Volume, by material and method

ErRh3B (Pm-3m). Calculations give 14.32 Å³/atom with r²SCAN. In the lab it is 14.34 Å³/atom (diffraction).

TbZn (Pm-3m). Calculations give 23 Å³/atom with GGA-PBE, 22.58 Å³/atom with r²SCAN and 21.73 Å³/atom with GGA-PBEsol. Measurements give 22.67 Å³/atom (diffraction), 22.58 Å³/atom (diffraction) and 22.86 Å³/atom (diffraction).

A15 Mo3Si (Pm-3n). Calculations give 14.11 Å³/atom with LDA, 14.76 Å³/atom with GGA-PBE, 14.3 Å³/atom with PBE0, 14.34 Å³/atom with HSE and 14.36 Å³/atom with GGA-PBEsol. Measurements give 14.58 Å³/atom (diffraction).

gamma′-TiCo3. Calculations give 10.88 Å³/atom with LDA, 11.15 Å³/atom with GGA-PBEsol, 11.69 Å³/atom with GGA-PBE, 11.67 Å³/atom with MACE-MPA-0 (machine-learned potential) and 11.05 Å³/atom with SOGGA. Measurements give 11.80 Å³/atom (diffraction) and 11.38 Å³/atom (diffraction).

AlO(OH) (Cmc21). Calculations give 7.92 Å³/atom with r2SCAN+rVV10, 8.04 Å³/atom with PBE0, 8.24 Å³/atom with the RPA on the volume (on r2SCAN's orbitals), 7.481 Å³/atom with LDA and 8.01 Å³/atom with r²SCAN. Experiment gives 8.16 Å³/atom (diffraction).

C5H7N11O6 (P-1). Calculations give 9.796 Å³/atom with rVV10, 10.18 Å³/atom with HSE06+D3(BJ), 9.402 Å³/atom with SCAN+rVV10, 9.5 Å³/atom with r2SCAN+rVV10 and 9.93 Å³/atom with PET-OMAD-S+D3(BJ) (machine-learned potential). Measurements give 9.97 Å³/atom (150 K, diffraction).

LuMn2O5 (Pbam). Calculations give 10.66 Å³/atom with r2SCAN+U and 10.57 Å³/atom with r²SCAN. In the lab it is 10.65 Å³/atom (diffraction).

CaMnGe (P4/nmm). Calculations give 20.96 Å³/atom with GGA-PBE, 21.09 Å³/atom with r2SCAN+rVV10 and 21.36 Å³/atom with r²SCAN. Experiment gives 21.53 Å³/atom (diffraction) and 21.68 Å³/atom (diffraction).

Ba3InAs3 (Pnma). Calculations give 33.28 Å³/atom with r2SCAN+rVV10 and 34.03 Å³/atom with r²SCAN. Experiment gives 32.86 Å³/atom (diffraction).

CdTiO3 (Pna21). Calculations give 10.65 Å³/atom with LDA, 10.96 Å³/atom with GGA-PBEsol, 11.04 Å³/atom with r²SCAN, 10.67 Å³/atom with HSEsol and 10.99 Å³/atom with HSE. Experiment gives 11.03 Å³/atom (diffraction).

PrCo2Ga (Pmma). Calculations give 18.03 Å³/atom with r²SCAN. Experiment gives 17.41 Å³/atom (diffraction).

MnThSe3 (Cmcm). Calculations give 23.77 Å³/atom with r2SCAN+rVV10 and 24.25 Å³/atom with r²SCAN. In the lab it is 23.95 Å³/atom (diffraction).